First-principles data

* Cs2KIrH6 (Fm-3m): r2SCAN+SOC calculated band gap 2.67 eV
* zirconium cobalt phosphide (ZrCo2P2) (P-3m1), +2% axial strain in the [11-20] direction: r2SCAN meta-GGA volume 14.0 Å³ per atom
* HfCuAl2 intermetallic (P4/mmm): HSE06 hybrid DFT lowest optical phonon at the zone centre (negative if imaginary) 106.6 cm⁻¹
* ZrPt5As (P4/mmm): HSE06 hybrid DFT (remark: doubtful: it includes the strain energy of another functional's geometry) energy of formation -0.88 eV per atom
* S7SeSnW3 (P3m1): vdW-DF-cx volume 19.1 Å³ per atom
* Li3Ga (Fm-3m): WC density of states within about 0.2 eV of the Fermi level 0.400 states/eV per atom, mean Fermi velocity 8.033 10⁵ m/s
* magnesium silver tin selenide (MgAg2SnSe4) (P-42m), +3% axial strain in the [001] direction: DFT (PBEsol) calculated band gap 0.00 eV
* ZnTi2Mo intermetallic (P4/mmm): DFT-LDA volume 14.8 Å³ per atom
* Na3S4Sb (I-43m): HSE06 hybrid DFT volume 23.3 Å³ per atom [observed: Na3S4Sb (P-421c): volume = 23.39 Å³/atom (diffraction)]
* Zr3TaC2N2 (R-3m): WC density of states within about 0.2 eV of the Fermi level 0.308 states/eV per atom
* Ti3Sn intermetallic (Pm-3m), +0.5% axial strain in the [111] direction: vdW-DF-cx (remark: without LO-TO splitting) top optical phonon 247 cm⁻¹
* B2PAs (P-4m2), +0.75% biaxial strain in the (100) plane: HSE06 hybrid DFT volume 12.7 Å³ per atom
* Ta2Ni intermetallic (Fmmm): PET-OMat-S (machine-learned potential) lowest optical phonon at the zone centre (negative if imaginary) 85.12 cm⁻¹
* CN3Ru2Ta2 (Pmm2): DFT (PBEsol) volume 10.1 Å³ per atom
* calcium tin nitride (CaSnN2) (P4/nmm): DFT (PBEsol) mean electron mass 0.18 electron masses
* silver gold sulfide (AgAuS) (P21/m): DFT-LDA calculated band gap 0.77 eV
* AlAsSe3 (C2/m): AFQMC cohesive energy 3.372 eV/atom
* CGeSi (P-3m1): r2SCAN meta-GGA density of states within about 0.2 eV of the Fermi level 0.085 states/eV per atom
* calcium cobalt silicide (CaCo2Si2) (I4/mmm), +2% axial strain in the [110] direction: MACE-MPA-0 (machine-learned potential) energy relative to the unstrained cell 2.939 meV/atom, uniaxial stress, positive in tension 3.031 GPa
* InAl3P3As (Pmm2), at 3 GPa: DFT (PBEsol) (remark: without LO-TO splitting) top optical phonon 454 cm⁻¹
* bismuth aluminum oxide (BiAlO3) (R-3), with the lattice vectors of BiGaO3: rVV10 (remark: doubtful: it relaxed to a cell whose proportions differ from the given one's by over 8%; without LO-TO splitting) top optical phonon 635 cm⁻¹
* HgSeSn3Te3 (Amm2): PET-MAD-S 1.6 (machine-learned potential) shear modulus (Hill average) 13.46 GPa, Young's modulus (Hill average) 34.25 GPa, Poisson's ratio (Hill average) 0.272, longitudinal speed of sound in a polycrystal 2.551 km/s, transverse speed of sound in a polycrystal 1.428 km/s, elastic Debye temperature 149.0 K
* GeO8Sc4 (C2/m): r2SCAN meta-GGA lowest optical phonon at the zone centre (negative if imaginary) 105.4 cm⁻¹, mean electronic relative permittivity 4.079, long-wavelength refractive index (mean over directions) 2.020
* magnesium lead sulfide (Mg2PbS3) (P-3m1): revTPSS volume 20.4 Å³ per atom